DFT results

Calculations on Co3PdPt2 [P3m1] (on the lattice of Co3PdNi2) with GGA-PBEsol (remark: doubtful) yield a N(E) within ~0.2 eV of E$_F$ of 0.861 states/eV per atom.
Calculations on SnSi$_5$C$_6$ [P3m1, no. 156] with GGA-PBE yield an effective mass of electrons of 0.41 m_0.
Calculations on L10 NiFe [P4/mmm] (+2% biaxial strain in the (001) plane) with GGA-PBEsol (remark: without LO-TO splitting) yield a maximum zone-center phonon frequency (no LO-TO splitting) of 298 1/cm.
With HSE, we obtain for P2Se5 [Fdd2] (-1.2% biaxial strain in the (100) plane) a theoretical VBM–CBM gap of 1.22 eV.
With SevenNet-0 (machine-learned potential), we obtain for a two-dimensional crystal of NbSSe (-1.5% in-plane biaxial strain) an E(ε) − E(0) of 4.857 meV atom⁻¹ and a mean in-plane 2D stress (positive = tensile) of -1.530 N/m.
Calculations on Ni$_2$Cu$_3$ [C2/m, no. 12] (under biaxial strain of +1.2% in the (001) plane) with EAM (force field) yield an E(ε) − E(0) of 2.106 meV atom⁻¹ and an average in-plane normal stress (+ tensile, − compressive) of 2.348 GPa.
With HSE06@PBE, we obtain for InGa4AlAs6 [P3m1] (-1.5% uniaxial strain along [0001]) a theoretical VBM–CBM gap of 0.98 eV.
With LDA, we obtain for α-Ta5Si3 [I4/mcm] (-0.5% biaxial strain in the (001) plane) a volume per atom of 15.3 Å3/atom. As measured, unstrained Ta5Si3 (I4/mcm) has a volume of 15.44 Å³/atom (diffraction).
Calculations on RbCeOSe [Pmm2, no. 25] (under biaxial strain of +3.6% in the (001) plane) with HSEsol yield a maximum local spin moment of 0.886 Bohr magnetons.
Calculations on sodium germanate [Cmc2$_1$, no. 36] (under biaxial strain of +1.5% in the (001) plane) with GGA-PBEsol yield a theoretical minimum direct band gap of 3.269 eV.
Calculations on Mn$_6$IrFeN$_2$ [Fm$\bar{3}$m, no. 225] with SevenNet-l3i5 (machine-learned potential) yield a lowest optical-branch frequency at the BZ center (negative for an imaginary mode) of -37.66 1/cm.
With PET-OMAD-S+D3(BJ) (machine-learned potential), we obtain for antimony(III) oxide [Pccn, no. 56] a volume per atom of 15.3 Å3/atom. In experiments on it, the volume is 16.56 Å³/atom (diffraction).
With GGA-PBEsol, we obtain for lanthanum tantalate [P$\bar{4}$m2, no. 115] a reciprocal of the direction-averaged inverse hole effective mass of 3.525 m_0.
Calculations on B6N5As [R32] with GFN1-xTB (tight binding) yield a reciprocal of the direction-averaged inverse hole effective mass of 0.637 m_0, an arithmetic mean of the Voigt and Reuss shear moduli of 79.70 GPa, a Young's modulus (Voigt–Reuss–Hill average) of 199.9 GPa, a second-order elastic constant C$_{11}$ of 773.3 GPa and a second-order elastic constant C$_{12}$ of 259.1 GPa.
Calculations on Hf$_3$ZrS$_4$Se$_4$ [P3m1, no. 156] (under biaxial strain of +1.6% in the (0001) plane) with HSE06@PBE yield a theoretical VBM–CBM gap of 1.49 eV.
With GGA-PBEsol, we obtain for hcp Co [P63/mmc] a density of 9.476 g/cm3, a mean nearest-neighbour (NN) spacing of 2.435 angstrom, an a of 2.453 angstrom, a length of lattice vector c of 3.962 angstrom and an average distance from the Co site to its 12 nearest neighbors of 2.444 angstrom. Measurements on Co (P63/mmc) find a density of 8.8 g/cm³ (hcp, 298 K) and a = 2.506, c = 4.069 Å (hcp).
With GGA-PBEsol, we obtain for Al3P2As [P3m1] a formation energy of -0.52 eV/atom.
With GGA-PBEsol, we obtain for TiVSi$_4$ [Amm2, no. 38] (+1.5% uniaxial strain parallel to [001]) a N(E) within ~0.2 eV of E$_F$ of 0.538 states/eV per atom.
With Tersoff (force field), we obtain for 4H-germanium (under biaxial strain of -4.5% in the (0001) plane) (remark: without LO-TO splitting) a maximum zone-center phonon frequency (no LO-TO splitting) of 369 1/cm. Measurements on unstrained Ge (diamond, Fd-3m) find a highest zone-centre phonon of 300.7 cm⁻¹ (single crystal, 298 K, Raman scattering).
Calculations on tetragonal SrTiO3 [I4/mcm] with GGA-PBE yield a total energy with respect to the P63/mmc structure of -38.84 meV atom⁻¹.
Calculations on Fe$_3$Co$_4$PtPd$_4$ [Pmm2, no. 25] with GGA-PBEsol yield a N(E) within ~0.4 eV of E$_F$ of 0.829 states/eV per atom, a spin polarisation near the Fermi level of -55.87 % and a maximum local spin moment of 2.935 Bohr magnetons.
Calculations on Lu2Si2O7 [C2/m] (+1.2% uniaxial strain along [100]) with PBE0@PBE yield a theoretical VBM–CBM gap of 7.37 eV. In the lab, unstrained Lu2Si2O7 (C2/m) shows an optical gap of 7.15 eV (10 K, exciton peak in synchrotron VUV luminescence excitation).
With LDA, we obtain for BaAl$_2$Si$_2$ [Pnma, no. 62] a N(E) within ~0.4 eV of E$_F$ of 0.147 states/eV per atom.
Calculations on SnMg [Fm-3m] with SCAN yield a volume per atom of 25.8 Å3/atom.
Calculations on zinc-blende cuprous bromide (under biaxial strain of +2% in the (111) plane) with GGA-PBE yield a reciprocal of the direction-averaged inverse hole effective mass of 0.423 m_0 and an E(ε) − E(0) of 3.303 meV atom⁻¹. Measurements on unstrained CuBr (F-43m) find a hole mass of 1.4 m_e (from emission band temperature shift, exciton-electron collision emission).
With rSCAN, we obtain for γ-nickel a volume per atom of 10.5 Å3/atom. In the lab, it shows a volume of 10.94 Å³/atom (293 K, diffraction).
With PBE+D4, we obtain for Al2Se3 [R3] an effective mass of electrons of 0.18 m_0.
Calculations on beta-mercuric sulfide with PBEsol+D3(BJ) yield a theoretical VBM–CBM gap of 0.00 eV. Measurements on HgS (F-43m) find an optical gap of 0.54 eV (film, absorption edge from transmission and reflection).
Calculations on PrPtNiGa$_2$ [P2$_1$/c, no. 14] with GGA-PBE yield a formation energy of -0.69 eV/atom.
Calculations on Al4ZrC4 [P-3m1] (+2% uniaxial strain along [1-100]) with LDA yield a N(E) within ~0.4 eV of E$_F$ of 0.119 states/eV per atom.
With PET-OMat-S (machine-learned potential), we obtain for Mn$_2$CoAuSb$_2$ [R3m, no. 160] a formation energy of -0.07 eV/atom.
With PBE+D3(BJ), we obtain for Ge$_5$SiP$_6$ [Cm, no. 8] (-1.2% uniaxial strain parallel to [100]) a longest Ge bond length in the first coordination shell of 2.479 angstrom and a strain averaged over the two transverse directions of 0.144 %.